Relaxed structures from a DFT study of K on La's site in La2O3 (P-3m1)

They can include metastable forms and reference structures, such as a clean host or a free molecule. Learned potentials proposed many of the starting structures, and made any amorphous part.

A periodic cell (KLa47O72, charge +1, atomic moments summing to 0.9 μB), relaxed in r2SCAN with forces of up to 0.16 eV/Å left:
120
Lattice="-11.8058 -6.8161 0 0 -13.6322 0 -7.8705 0 12.2532" pbc="T T T"
O -5.849 -10.269 0.033
O -2.008 -3.414 0.049
O -3.842 -13.587 0.145
O -0.864 -13.172 0.514
La -4.029 -11.293 1.367
La -2.092 -1.405 1.449
K -11.676 -17.969 1.479
La -9.823 -14.755 1.51
La -5.917 -14.746 1.481
La -11.805 -11.395 1.489
La -7.878 -11.371 1.479
La -9.789 -7.962 1.542
La -1.975 -7.96 1.501
La -5.917 -7.944 1.479
La -3.964 -4.611 1.484
La -7.88 -4.524 1.5
O -5.914 -12.475 2.136
O -11.819 -9.091 2.108
O -7.858 -9.104 2.14
O -7.848 -15.882 2.166
O -11.8 -15.644 2.222
O -9.835 -12.488 2.165
O -3.971 -9.075 2.15
O -9.699 -5.762 2.178
O -5.925 -5.69 2.158
O -1.975 -5.692 2.155
O -4.017 -2.344 2.178
O -3.731 -11.467 3.749
O -13.817 -7.807 3.797
O -5.887 -14.73 3.92
O -7.85 -11.369 3.942
O -11.815 -11.342 3.942
O -9.838 -7.994 3.948
O -5.91 -7.962 3.929
O -13.818 -14.767 3.966
O -9.794 -14.747 3.997
O -7.869 -4.516 3.98
O -3.941 -4.549 3.953
O -11.879 -18.195 4.133
La -9.855 -5.684 4.539
La -11.807 -15.877 4.574
La -7.842 -15.882 4.611
La -13.787 -12.5 4.591
La -9.834 -12.472 4.607
La -5.834 -12.469 4.56
La -7.855 -9.101 4.602
La -3.937 -9.133 4.57
La -11.849 -9.049 4.571
La -5.907 -5.697 4.598
La -3.95 -2.26 4.611
La -13.742 -19.308 4.881
O -5.8 -10.284 6.022
O -13.881 -17.025 6.136
O -11.827 -13.617 6.105
O -3.947 -13.605 6.104
O -9.832 -10.225 6.107
O -13.791 -10.11 6.066
O -11.838 -6.936 6.09
O -7.856 -6.833 6.102
O -3.961 -6.826 6.1
O -5.861 -3.35 6.087
O -7.803 -13.607 6.153
O -9.809 -3.386 6.173
La -15.718 -18.127 7.636
La -9.834 -14.775 7.592
La -13.787 -14.749 7.581
La -11.817 -11.357 7.566
La -7.859 -11.381 7.613
La -15.785 -11.316 7.59
La -9.819 -7.985 7.576
La -5.884 -7.918 7.6
La -7.9 -4.554 7.557
La -11.757 -4.527 7.601
La -5.907 -1.08 7.621
La -13.762 -7.978 7.651
O -11.808 -15.902 8.249
O -13.817 -12.46 8.211
O -9.846 -12.487 8.222
O -7.83 -9.113 8.25
O -13.733 -5.684 8.211
O -9.843 -5.714 8.24
O -5.914 -5.649 8.244
O -15.74 -15.866 8.29
O -5.877 -12.448 8.315
O -15.767 -9.053 8.296
O -11.79 -9.102 8.274
O -7.856 -2.276 8.26
O -15.675 -18.155 10.035
O -17.714 -14.73 10.03
O -11.859 -11.376 10.007
O -15.758 -11.318 10.043
O -9.8 -7.975 10.04
O -7.905 -4.554 10.014
O -11.771 -4.539 10.02
O -9.832 -14.77 10.09
O -13.723 -14.715 10.054
O -7.869 -11.352 10.095
O -13.779 -7.957 10.075
O -17.742 -7.903 10.098
La -7.856 -2.341 10.641
La -17.62 -19.211 10.711
La -15.729 -15.873 10.728
La -11.827 -15.93 10.672
La -17.724 -12.482 10.706
La -13.838 -12.465 10.657
La -9.893 -12.44 10.652
La -11.785 -9.083 10.693
La -7.818 -9.081 10.716
La -15.779 -9.039 10.721
La -13.743 -5.676 10.703
La -9.834 -5.73 10.7
O -17.514 -16.929 12.097
O -19.46 -6.935 12.074
O -13.727 -17.032 12.188
O -15.724 -13.594 12.212
O -17.727 -10.256 12.188
O -10.087 -10.203 12.185
O -15.713 -6.808 12.184
O -11.815 -6.782 12.206
O -7.87 -6.757 12.175

A periodic cell (KLa23O36, charge +1, net moment 1 μB), relaxed in HSE06 with forces of up to 0.41 eV/Å left:
60
Lattice="7.8705 0 -6.1266 -3.9353 6.8161 -6.1266 3.9353 6.8161 6.1266" pbc="T T T"
O 5.911 5.704 -8.326
O 1.986 5.674 -8.216
La 5.856 7.956 -7.769
La 3.976 4.509 -7.621
La 1.854 7.95 -7.608
O 5.772 10.147 -6.261
O 0.072 6.907 -6.227
O 4.024 7.03 -6.221
O 2.055 10.196 -6.206
O 7.722 13.318 -6.227
O 5.733 3.654 -6.129
O 7.862 6.472 -5.889
K 7.838 2.088 -5.134
La 3.981 2.321 -4.595
La -2.002 5.654 -4.616
La 1.921 5.711 -4.588
La 5.847 5.726 -4.63
La -0.039 9.087 -4.591
La 3.955 9.091 -4.625
La 7.91 9.054 -4.604
La 5.967 12.573 -4.499
O -0.007 4.556 -3.98
O 3.891 4.629 -3.965
O -1.893 7.882 -3.977
O 1.965 7.983 -3.969
O 5.923 7.978 -3.96
O 3.949 11.405 -4.016
O 7.877 11.303 -3.937
O 5.796 1.098 -3.821
O 7.878 3.866 -3.396
O 7.854 2.772 -2.662
O 9.723 5.65 -2.269
O 3.9 2.33 -2.167
O 1.933 5.74 -2.193
O 5.98 5.716 -2.203
O 3.951 9.092 -2.173
O 7.911 9.061 -2.203
O 0.01 2.269 -2.09
O -0.014 8.992 -2.083
O 1.984 12.51 -2.128
La 9.845 7.881 -1.571
La 2.006 1.147 -1.524
La -0.003 4.568 -1.499
La 3.93 4.588 -1.523
La 2.013 7.989 -1.542
La 5.946 7.997 -1.529
La -0.059 11.349 -1.474
La 3.95 11.353 -1.508
La 7.848 4.749 -1.1
O 2.166 3.634 -0.032
O 7.907 6.892 -0.033
O 1.992 10.181 0.002
O 5.882 10.175 -0.012
O 3.91 6.745 0.085
La 2.073 5.667 1.449
La 3.962 9.108 1.522
La 5.869 5.714 1.632
O 2.008 7.947 2.152
O 5.92 7.966 2.211
O 3.98 4.513 2.254

A periodic cell (KLa23O36), relaxed in HSE06 with forces of up to 0.33 eV/Å left:
60
Lattice="7.8705 0 -6.1266 -3.9353 6.8161 -6.1266 3.9353 6.8161 6.1266" pbc="T T T"
O 1.901 5.811 -8.433
O 5.883 5.641 -8.213
O 3.88 9.062 -8.074
La 3.873 4.57 -7.655
La 5.894 7.93 -7.637
La 1.977 7.939 -7.372
O 5.559 3.474 -6.135
O 3.805 6.721 -6.082
O 0.036 6.813 -6.127
O 1.976 3.468 -6.043
O 5.873 10.242 -5.974
O 6.939 0.481 -5.578
La 3.808 2.369 -4.736
La 5.802 12.261 -4.665
K 8.042 2.42 -4.63
La 5.848 5.637 -4.598
La 3.884 9.076 -4.579
La 7.797 9.06 -4.603
La -1.951 5.685 -4.519
La 1.948 5.681 -4.511
La -0.035 9.116 -4.537
O 5.826 7.915 -3.97
O 7.859 11.334 -3.963
O 3.877 4.552 -3.872
O 7.867 4.775 -3.904
O 1.943 7.961 -3.91
O 3.81 11.32 -3.937
O -0.012 4.556 -3.847
O -1.803 7.848 -3.822
O 4.141 2.147 -2.384
O 3.925 9.118 -2.156
O 7.755 9.079 -2.186
O 1.96 12.565 -2.157
O -0.024 2.303 -2.083
O 1.942 5.699 -2.084
O 5.882 5.685 -2.118
O 9.83 5.712 -2.054
O -0.007 9.131 -2.072
La 7.833 4.524 -1.57
La 2.048 1.23 -1.545
La 3.937 4.476 -1.486
La 5.824 7.93 -1.524
La 1.954 7.968 -1.46
La 9.755 8.04 -1.492
La 0.024 11.371 -1.525
La 3.887 11.415 -1.503
La 0.003 4.561 -1.442
O 2.254 3.349 -0.156
O 0.221 13.498 -0.109
O 5.779 3.378 0.028
O 0 6.857 -0.002
O 2.049 10.278 -0.009
O 3.936 6.882 0.051
O 7.81 6.913 0.163
La 5.856 5.753 1.525
La 1.956 5.752 1.583
La 3.883 9.132 1.558
O 3.904 4.588 2.229
O 1.93 7.995 2.179
O 5.839 8.032 2.196

A periodic cell (KLa23O36, charge -1, net moment 1 μB), relaxed in HSE06 with forces of up to 0.11 eV/Å left:
60
Lattice="7.8705 0 -6.1266 -3.9353 6.8161 -6.1266 3.9353 6.8161 6.1266" pbc="T T T"
O 1.953 5.627 -8.321
O 5.902 5.733 -8.287
O 3.91 9.079 -7.844
La 1.911 7.892 -7.669
La 5.958 8.005 -7.704
La 3.952 4.542 -7.635
O 5.693 3.493 -6.242
O 0.007 6.748 -6.167
O 6.083 10.259 -6.121
O 3.869 6.623 -6.046
K 7.81 2.246 -4.689
La 3.96 9.058 -4.726
La 3.913 2.243 -4.57
La 5.888 5.647 -4.647
La -1.957 5.739 -4.609
La 1.987 5.651 -4.613
La 0.071 9.097 -4.584
La 7.871 9.115 -4.636
La 5.941 12.477 -4.616
O 3.961 11.318 -4.062
O 2.007 7.931 -4.003
O 5.899 7.94 -4.044
O 5.733 1.043 -3.891
O -0.015 4.55 -3.909
O 3.944 4.506 -3.901
O 7.897 4.685 -3.931
O -1.822 7.952 -3.942
O 7.916 11.367 -3.946
O 3.957 9.073 -2.269
O 5.889 5.693 -2.196
O 0.082 9.099 -2.189
O 7.839 9.072 -2.213
O 2.014 12.449 -2.239
O 0.011 2.298 -2.078
O 3.858 2.283 -2.072
O 1.97 5.645 -2.142
O 9.831 5.744 -2.132
La 7.878 4.574 -1.563
La 3.943 11.309 -1.554
La 1.927 1.029 -1.512
La -0.056 4.595 -1.521
La 4 4.575 -1.518
La 2.015 7.947 -1.524
La 5.9 7.964 -1.549
La 9.809 8.017 -1.472
La 0 11.385 -1.512
O 0.109 13.415 -0.104
O 2.033 3.494 -0.037
O 0.061 6.849 -0.035
O 3.944 6.881 -0.034
O 7.807 6.859 -0.043
O 2.06 10.159 -0.027
O 5.835 10.191 0.017
O 5.762 3.531 0.055
La 5.906 5.657 1.482
La 3.945 9.117 1.534
La 1.945 5.774 1.579
O 3.884 4.575 2.166
O 5.873 7.933 2.212
O 1.986 8.004 2.226

A periodic cell (KLa23O36, charge -2), relaxed in HSE06:
60
Lattice="7.8705 0 -6.1266 -3.9353 6.8161 -6.1266 3.9353 6.8161 6.1266" pbc="T T T"
O 1.979 5.621 -8.313
O 5.932 5.687 -8.253
O 3.937 9.088 -7.885
La 1.953 7.893 -7.687
La 5.965 7.968 -7.686
La 3.971 4.512 -7.624
O 5.677 3.446 -6.225
O 0.007 6.736 -6.165
O 3.878 6.661 -6.063
O 6.07 10.25 -6.063
K 7.872 2.271 -4.692
La 3.937 9.087 -4.729
La 3.941 2.23 -4.585
La 5.848 5.645 -4.618
La -1.935 5.705 -4.584
La 1.967 5.686 -4.632
La 7.868 9.082 -4.632
La 0 9.153 -4.618
La 5.962 12.464 -4.618
O 5.882 7.938 -4.034
O 1.969 7.977 -4.036
O 3.96 11.346 -4.036
O 5.772 1.023 -3.912
O 0.01 4.523 -3.907
O 3.894 4.495 -3.93
O 7.841 4.713 -3.911
O -1.803 7.893 -3.912
O 7.934 11.346 -3.928
O 3.936 9.088 -2.282
O 1.953 5.731 -2.215
O 5.847 5.702 -2.186
O 0.049 9.127 -2.186
O 7.835 9.051 -2.214
O 2.02 12.484 -2.215
O 3.927 2.243 -2.127
O 0.002 2.273 -2.086
O 9.82 5.701 -2.126
La 7.828 4.588 -1.56
La 1.958 1.098 -1.479
La 3.892 4.531 -1.497
La 0.038 4.554 -1.479
La 1.991 7.977 -1.548
La 5.871 7.958 -1.547
La 9.812 7.98 -1.479
La 3.949 11.329 -1.548
La 0.012 11.404 -1.496
O 2.116 3.586 -0.096
O 0.084 13.414 -0.095
O 0.068 6.86 -0.039
O 3.935 6.914 -0.023
O 7.799 6.851 -0.04
O 2.056 10.174 -0.023
O 5.818 10.175 -0.023
O 5.798 3.537 0.062
La 1.93 5.695 1.543
La 5.912 5.678 1.495
La 3.936 9.088 1.532
O 3.917 4.605 2.199
O 1.982 7.968 2.22
O 5.881 7.953 2.219

A periodic cell (KLa23O36, charge -1, net moment 1 μB), relaxed in HSE06:
60
Lattice="7.8705 0 -6.1266 -3.9353 6.8161 -6.1266 3.9353 6.8161 6.1266" pbc="T T T"
O 1.941 5.612 -8.311
O 5.955 5.656 -8.27
O 3.941 9.115 -7.935
La 1.989 7.897 -7.707
La 5.912 7.935 -7.698
La 3.956 4.538 -7.639
O 5.688 3.441 -6.25
O 0.012 6.762 -6.158
O 3.892 6.693 -6.123
O 6.034 10.26 -6.077
K 7.875 2.351 -4.669
La 3.905 9.081 -4.707
La 3.977 2.24 -4.615
La -1.872 5.646 -4.552
La 1.991 5.671 -4.636
La 5.885 5.665 -4.614
La -0.017 9.106 -4.649
La 7.846 9.095 -4.644
La 5.866 12.433 -4.585
O 5.817 1.008 -3.953
O 3.926 4.513 -3.956
O -1.858 7.851 -3.954
O 1.961 7.957 -4.022
O 5.865 7.95 -4.035
O 3.896 11.342 -3.982
O 7.916 11.388 -3.97
O 0.038 4.502 -3.904
O 7.89 4.755 -3.885
O 3.978 2.256 -2.174
O 1.969 5.71 -2.211
O 5.873 5.716 -2.186
O 0.015 9.087 -2.194
O 3.913 9.079 -2.25
O 7.809 9.083 -2.232
O 0.018 2.252 -2.088
O 9.906 5.745 -2.054
O 1.94 12.515 -2.134
La 2.044 1.172 -1.515
La 0.062 4.537 -1.462
La 3.93 4.537 -1.51
La 7.857 4.609 -1.538
La 1.977 7.942 -1.544
La 5.862 7.967 -1.546
La 9.768 8.05 -1.506
La 0.01 11.276 -1.522
La 3.913 11.327 -1.515
O 2.151 3.531 -0.128
O 0.067 6.844 -0.033
O 7.798 6.848 -0.032
O 3.939 6.876 0.025
O 2.012 10.183 -0.03
O 5.815 10.182 -0.017
O 0.011 13.542 -0.044
O 5.799 3.53 0.068
La 5.871 5.677 1.516
La 3.958 9.066 1.539
La 1.966 5.72 1.56
O 3.908 4.549 2.223
O 1.965 7.992 2.214
O 5.918 7.96 2.217

A periodic cell (KLa23O36, charge +2), relaxed in HSE06 with forces of up to 0.13 eV/Å left:
60
Lattice="7.8705 0 -6.1266 -3.9353 6.8161 -6.1266 3.9353 6.8161 6.1266" pbc="T T T"
O 1.876 5.824 -8.435
O 5.894 5.603 -8.2
O 3.861 9.078 -8.051
La 3.84 4.614 -7.665
La 5.839 7.897 -7.627
La 1.972 7.951 -7.343
O -3.569 6.702 -6.244
O 5.636 3.407 -6.15
O 1.976 3.479 -6.06
O 3.819 6.717 -6.114
O -0.01 6.804 -6.131
O 7.859 6.844 -6.102
O 5.824 10.282 -5.939
O 7.167 0.379 -5.67
La 3.822 2.39 -4.749
K 7.995 2.446 -4.569
La 5.879 5.677 -4.57
La 3.846 9.071 -4.57
La 7.769 9.087 -4.63
La 5.697 12.278 -4.631
La -1.888 5.632 -4.486
La 1.957 5.668 -4.502
La -0.08 9.1 -4.55
O 5.813 7.94 -3.963
O 7.834 11.406 -4.017
O 3.917 4.578 -3.881
O 7.885 4.787 -3.88
O 1.899 7.944 -3.919
O 3.771 11.325 -3.926
O 0.012 4.515 -3.82
O -1.86 7.818 -3.824
O 4.17 2.162 -2.414
O 3.896 9.115 -2.154
O 7.732 9.132 -2.207
O 1.913 12.561 -2.177
O -0.017 2.237 -2.074
O 1.95 5.675 -2.074
O 5.908 5.716 -2.066
O -0.054 9.114 -2.051
O 9.885 5.748 -2.041
La 2.117 1.243 -1.605
La 7.865 4.539 -1.558
La 3.955 4.481 -1.493
La 1.932 7.944 -1.469
La 5.798 7.974 -1.536
La 9.696 8.086 -1.542
La 0.017 11.324 -1.545
La 3.853 11.418 -1.478
La 0.021 4.514 -1.407
O 2.252 3.31 -0.187
O 5.739 3.362 0.047
O 2.047 10.297 -0.006
O 3.911 6.898 0.065
O 8.004 6.948 0.204
La 5.803 5.728 1.524
La 3.881 9.105 1.541
La 1.958 5.783 1.589
O 5.868 8.017 2.143
O 3.882 4.562 2.219
O 1.896 8.027 2.181

A periodic cell (KLa23O36, charge +2, net moment 2 μB), relaxed in HSE06 with forces of up to 0.11 eV/Å left:
60
Lattice="7.8705 0 -6.1266 -3.9353 6.8161 -6.1266 3.9353 6.8161 6.1266" pbc="T T T"
O 1.852 5.828 -8.425
O 5.908 5.531 -8.155
O 3.863 9.06 -8.08
La 3.788 4.649 -7.685
La 5.851 7.873 -7.641
La 1.963 7.968 -7.348
O -3.592 6.729 -6.209
O 5.673 3.438 -6.052
O 1.974 3.457 -6.066
O 3.817 6.732 -6.127
O -0.013 6.813 -6.141
O 5.818 10.287 -5.965
O 7.144 0.417 -5.661
La 3.732 2.311 -4.726
K 8.017 2.442 -4.567
La 5.932 5.759 -4.558
La 3.844 9.09 -4.577
La 7.774 9.131 -4.625
La 5.689 12.273 -4.634
La -1.884 5.603 -4.457
La 2.009 5.663 -4.547
La -0.089 9.069 -4.542
O 3.999 4.536 -3.962
O 7.814 11.416 -3.984
O 7.888 4.779 -3.888
O 1.915 7.942 -3.945
O 5.822 7.985 -3.946
O 3.747 11.323 -3.919
O 0.072 4.52 -3.835
O -1.867 7.785 -3.824
O 4.13 2.147 -2.408
O 7.755 9.16 -2.175
O 1.889 12.563 -2.155
O 2.028 5.684 -2.133
O 5.924 5.756 -2.073
O -0.045 9.091 -2.067
O 3.878 9.127 -2.148
O -0.07 2.266 -2.036
O 9.871 5.737 -2.043
La 2.077 1.245 -1.564
La 7.853 4.508 -1.571
La 9.678 8.008 -1.59
La 3.999 4.465 -1.517
La 0.134 4.554 -1.453
La 1.937 7.94 -1.481
La 5.786 8.011 -1.515
La 0.001 11.297 -1.538
La 3.825 11.432 -1.482
O 2.241 3.361 -0.201
O 5.762 3.394 0.015
O 0.005 6.831 0.003
O 2.013 10.277 0.022
O 3.916 6.891 0.091
O 8.029 6.983 0.225
La 5.777 5.71 1.54
La 1.961 5.751 1.551
La 3.857 9.105 1.556
O 3.877 4.541 2.229
O 1.878 8.001 2.17
O 5.835 8.022 2.177

A periodic cell (KLa23O36, charge +1, net moment 1 μB), relaxed in DD-RSH-CAM:
60
Lattice="7.8705 0 -6.1266 -3.9353 6.8161 -6.1266 3.9353 6.8161 6.1266" pbc="T T T"
O 5.909 5.706 -8.325
O 1.988 5.673 -8.209
La 5.859 7.96 -7.775
La 3.977 4.507 -7.628
La 1.843 7.95 -7.612
O 5.759 10.151 -6.267
O 0.08 6.92 -6.239
O 4.041 7.035 -6.214
O 2.078 10.201 -6.212
O 7.709 13.307 -6.22
O 5.717 3.663 -6.124
O 7.864 6.439 -5.873
K 7.833 2.075 -5.131
La 3.981 2.327 -4.594
La -2.003 5.654 -4.609
La 1.912 5.712 -4.576
La 5.83 5.74 -4.645
La -0.042 9.093 -4.59
La 3.956 9.094 -4.628
La 7.916 9.057 -4.591
La 5.966 12.573 -4.491
O -0.009 4.559 -3.975
O 3.877 4.632 -3.966
O -1.891 7.882 -3.975
O 1.965 7.985 -3.971
O 5.927 7.991 -3.961
O 3.946 11.406 -4.009
O 7.882 11.302 -3.935
O 5.784 1.095 -3.821
O 7.869 3.827 -3.387
O 7.856 2.763 -2.657
O 9.723 5.645 -2.284
O 3.901 2.334 -2.173
O 1.933 5.746 -2.19
O 5.988 5.714 -2.221
O 3.952 9.091 -2.181
O 7.911 9.061 -2.2
O 0.008 2.27 -2.082
O -0.012 8.985 -2.077
O 1.983 12.514 -2.12
La 9.846 7.87 -1.578
La 2.021 7.997 -1.555
La 2.008 1.154 -1.529
La -0.004 4.571 -1.493
La 3.934 4.59 -1.533
La 5.948 7.994 -1.54
La -0.065 11.35 -1.48
La 3.952 11.349 -1.515
La 7.852 4.753 -1.103
O 2.184 3.644 -0.031
O 7.901 6.879 -0.042
O 2 10.181 0.002
O 5.867 10.165 -0.014
O 3.907 6.74 0.093
La 2.087 5.673 1.44
La 3.963 9.114 1.532
La 5.871 5.719 1.646
O 2.01 7.954 2.151
O 5.92 7.969 2.214
O 3.989 4.514 2.258

A periodic cell (KLa23O36), relaxed in DD-RSH-CAM with forces of up to 0.19 eV/Å left:
60
Lattice="7.8705 0 -6.1266 -3.9353 6.8161 -6.1266 3.9353 6.8161 6.1266" pbc="T T T"
O 1.891 5.808 -8.441
O 5.885 5.644 -8.206
O 3.881 9.061 -8.07
La 3.874 4.582 -7.656
La 5.893 7.93 -7.655
La 1.976 7.933 -7.372
O 5.537 3.47 -6.129
O 3.792 6.718 -6.074
O 0.043 6.812 -6.134
O 1.98 3.471 -6.037
O 5.875 10.248 -5.963
O 6.975 0.461 -5.596
La 3.786 2.374 -4.734
La 5.808 12.258 -4.667
K 8.051 2.413 -4.635
La 5.849 5.634 -4.584
La 3.883 9.073 -4.576
La 7.788 9.06 -4.599
La -1.944 5.683 -4.506
La 1.946 5.689 -4.507
La -0.04 9.123 -4.531
O 5.823 7.911 -3.97
O 7.864 11.335 -3.961
O 3.877 4.559 -3.863
O 7.867 4.76 -3.913
O 1.94 7.968 -3.902
O 3.811 11.321 -3.946
O -0.009 4.557 -3.84
O -1.806 7.848 -3.826
O 4.133 2.141 -2.385
O 3.93 9.118 -2.161
O 7.752 9.084 -2.189
O 1.963 12.562 -2.166
O -0.033 2.308 -2.075
O 1.943 5.695 -2.081
O 5.888 5.68 -2.115
O 9.83 5.718 -2.058
O -0.007 9.133 -2.069
La 7.836 4.52 -1.587
La 2.04 1.228 -1.546
La 3.943 4.466 -1.486
La 5.823 7.925 -1.532
La 1.957 7.969 -1.46
La 9.75 8.043 -1.492
La 0.026 11.376 -1.533
La 3.88 11.413 -1.514
La 0.002 4.567 -1.449
O 2.268 3.335 -0.162
O 0.244 13.491 -0.113
O 5.775 3.365 0.028
O -0.003 6.867 -0.008
O 3.938 6.89 0.049
O 2.06 10.276 -0.011
O 7.817 6.922 0.171
La 5.857 5.759 1.533
La 1.95 5.758 1.585
La 3.881 9.137 1.566
O 3.9 4.598 2.228
O 1.926 7.998 2.186
O 5.828 8.027 2.205

A periodic cell (KLa23O36, charge -1, net moment 1 μB), relaxed in DD-RSH-CAM with forces of up to 0.14 eV/Å left:
60
Lattice="7.8705 0 -6.1266 -3.9353 6.8161 -6.1266 3.9353 6.8161 6.1266" pbc="T T T"
O 1.956 5.626 -8.319
O 5.901 5.736 -8.288
O 3.911 9.077 -7.86
La 1.912 7.887 -7.671
La 5.961 8.009 -7.707
La 3.955 4.54 -7.636
O 5.694 3.49 -6.252
O 0.006 6.748 -6.169
O 6.086 10.257 -6.11
O 3.868 6.628 -6.043
K 7.807 2.245 -4.665
La 3.964 9.06 -4.721
La 3.909 2.243 -4.567
La 1.99 5.65 -4.609
La 5.887 5.649 -4.64
La -1.953 5.737 -4.608
La 0.081 9.095 -4.569
La 7.871 9.117 -4.636
La 5.938 12.47 -4.607
O 3.962 11.319 -4.054
O 2.006 7.929 -3.996
O 5.901 7.94 -4.039
O 5.725 1.039 -3.888
O 3.945 4.505 -3.904
O -0.014 4.553 -3.907
O 7.898 4.694 -3.931
O -1.814 7.948 -3.94
O 7.917 11.369 -3.941
O 3.957 9.074 -2.273
O 5.889 5.692 -2.197
O 0.083 9.102 -2.19
O 7.838 9.075 -2.218
O 2.01 12.445 -2.243
O 0.012 2.299 -2.085
O 3.857 2.286 -2.068
O 1.972 5.641 -2.139
O 9.829 5.743 -2.132
La 7.877 4.571 -1.571
La 5.902 7.967 -1.552
La 3.944 11.311 -1.554
La 1.922 1.017 -1.525
La -0.065 4.597 -1.534
La 4.008 4.58 -1.532
La 2.014 7.949 -1.522
La 9.81 8.022 -1.48
La -0.002 11.389 -1.518
O 0.114 13.409 -0.109
O 2.021 3.481 -0.039
O 0.063 6.849 -0.037
O 3.942 6.885 -0.037
O 7.802 6.859 -0.047
O 2.065 10.157 -0.025
O 5.829 10.188 0.016
O 5.764 3.535 0.059
La 5.906 5.653 1.488
La 3.943 9.12 1.533
La 1.945 5.786 1.59
O 3.878 4.574 2.161
O 5.873 7.933 2.212
O 1.987 8.004 2.229

A periodic cell (KLa23O36, charge -2), relaxed in DD-RSH-CAM:
60
Lattice="7.8705 0 -6.1266 -3.9353 6.8161 -6.1266 3.9353 6.8161 6.1266" pbc="T T T"
O 1.981 5.62 -8.315
O 5.931 5.689 -8.256
O 3.937 9.088 -7.87
La 1.952 7.89 -7.69
La 5.968 7.969 -7.689
La 3.973 4.511 -7.626
O 5.667 3.447 -6.227
O 0.006 6.733 -6.165
O 3.875 6.654 -6.061
O 6.078 10.25 -6.06
K 7.872 2.271 -4.683
La 3.937 9.087 -4.723
La 3.94 2.228 -4.581
La 5.844 5.646 -4.612
La -1.934 5.705 -4.58
La 1.968 5.687 -4.628
La 7.867 9.082 -4.629
La 0.002 9.156 -4.612
La 5.964 12.461 -4.612
O 5.881 7.938 -4.032
O 1.969 7.978 -4.033
O 3.961 11.345 -4.034
O 5.767 1.019 -3.907
O 0.01 4.522 -3.907
O 3.893 4.493 -3.926
O 7.84 4.72 -3.907
O -1.797 7.89 -3.907
O 7.936 11.346 -3.924
O 3.936 9.088 -2.284
O 1.954 5.732 -2.219
O 5.846 5.702 -2.188
O 7.833 9.05 -2.218
O 0.05 9.129 -2.188
O 2.021 12.482 -2.219
O 3.929 2.243 -2.13
O 0.001 2.273 -2.09
O 9.819 5.7 -2.128
La 7.826 4.59 -1.563
La 1.99 7.979 -1.552
La 5.87 7.957 -1.551
La 3.951 11.329 -1.553
La 1.959 1.096 -1.489
La 3.89 4.529 -1.5
La 0.039 4.557 -1.489
La 9.809 7.98 -1.489
La 0.012 11.407 -1.499
O 2.123 3.594 -0.099
O 0.088 13.404 -0.098
O 0.071 6.862 -0.04
O 3.936 6.918 -0.024
O 7.796 6.853 -0.041
O 2.059 10.171 -0.025
O 5.814 10.174 -0.024
O 5.793 3.544 0.064
La 1.929 5.696 1.546
La 5.913 5.677 1.498
La 3.936 9.088 1.532
O 3.915 4.606 2.202
O 1.983 7.969 2.22
O 5.88 7.953 2.219

A periodic cell (KLa23O36, charge -1, net moment 1 μB), relaxed in DD-RSH-CAM with forces of up to 0.14 eV/Å left:
60
Lattice="7.8705 0 -6.1266 -3.9353 6.8161 -6.1266 3.9353 6.8161 6.1266" pbc="T T T"
O 1.943 5.609 -8.309
O 5.958 5.657 -8.267
O 3.943 9.115 -7.919
La 1.992 7.89 -7.716
La 5.919 7.935 -7.703
La 3.963 4.533 -7.646
O 5.673 3.435 -6.248
O 0.008 6.763 -6.159
O 3.888 6.677 -6.122
O 6.052 10.266 -6.071
K 7.878 2.345 -4.654
La 3.904 9.082 -4.703
La 3.978 2.235 -4.608
La 1.992 5.667 -4.628
La 5.882 5.666 -4.6
La -0.016 9.11 -4.637
La 7.847 9.097 -4.635
La 5.868 12.432 -4.569
La -1.868 5.651 -4.539
O 3.927 4.509 -3.952
O 5.861 7.95 -4.04
O 1.964 7.957 -4.028
O 3.9 11.341 -3.986
O 7.92 11.393 -3.969
O 5.814 1.005 -3.945
O 0.035 4.506 -3.906
O 7.886 4.753 -3.885
O -1.848 7.851 -3.939
O 3.913 9.077 -2.256
O 3.98 2.251 -2.172
O 1.969 5.712 -2.212
O 5.868 5.715 -2.184
O 0.015 9.094 -2.192
O 7.811 9.08 -2.236
O 0.016 2.251 -2.094
O 9.901 5.745 -2.06
O 1.937 12.515 -2.134
La 1.974 7.946 -1.555
La 5.864 7.968 -1.556
La 2.042 1.175 -1.532
La 0.065 4.531 -1.481
La 3.923 4.529 -1.516
La 7.856 4.616 -1.546
La 9.766 8.052 -1.519
La 0.004 11.281 -1.535
La 3.912 11.326 -1.526
O 2.153 3.53 -0.133
O 0.071 6.842 -0.036
O 7.798 6.847 -0.035
O 3.941 6.882 0.027
O 2.01 10.187 -0.035
O 5.807 10.18 -0.018
O 0.016 13.557 -0.039
O 5.795 3.54 0.071
La 5.87 5.673 1.526
La 3.96 9.069 1.543
La 1.962 5.72 1.571
O 3.905 4.552 2.221
O 1.967 7.99 2.212
O 5.917 7.96 2.215
